DFT results

| Crystal | Symmetry | Case | Functional | Result | experimental value |
|---|---|---|---|---|---|
| SO2 | Aea2 | +1.6% uniaxial strain along [100], other dimensions held | HSE06+D3 | strong optical absorption onset E$_{onset}$ at 10 μm⁻¹ 5.353 eV; reflectance (589 nm) 4.687 %; index of refraction n for 589 nm light 1.553; optical extinction coefficient at a wavelength of 589 nm 0.000; index of refraction n for 193 nm light 2.175; optical extinction coefficient at a wavelength of 193 nm 0.250 | SO2 (Aea2): refractive index 1.48 (film, at 670 nm, 85 K, two-angle laser interferometry) |
| In3Ga2N2Sb3 | C2 | - | r2SCAN | computed VBM–CBM gap 0.00 eV | - |
| NaBaAgHfS$_4$ | P$\bar{4}$2c | - | MACE-MPA-0 (machine-learned potential) | cell volume per atom 26.6 Å³/atom | - |
| Ca$_3$GeO$_5$ | P$\bar{4}$3m | biaxially strained by -1% in the (001) plane | HSE06 | ρ 3.507 g/cm3; mean nearest-neighbour distance 2.037 Å; smallest first-neighbour distance of oxygen 1.738 Å; longest O–neighbour distance in the first coordination sphere 2.640 Å; relative change in the (001) interplanar spacing 1.414 % | unstrained Ca3GeO5 (triclinic, P-1): density 3.55 g/cm³ |
| Ti$_5$Ta$_4$Pt | P4/mmm | - | TM | near-Fermi-level density of states (DOS, window half-width ≈ 0.2 eV) 1.533 states/eV per atom | - |
| Ba$_2$SrFe$_3$O$_9$ | P$\bar{3}$m1 | +2.25% [11$\bar{2}$0]/[1$\bar{1}$00] shear strain | HISS | net magnetization 0.80 μB per atom | - |
| LaOsSbO$_6$ | P312 | - | LDA | net magnetization 0.22 μB per atom | - |
| alpha-krypton difluoride | I4/mmm | at 2 gigapascals | r²SCAN+D3(BJ) | computed minimum direct band gap 3.603 eV | - |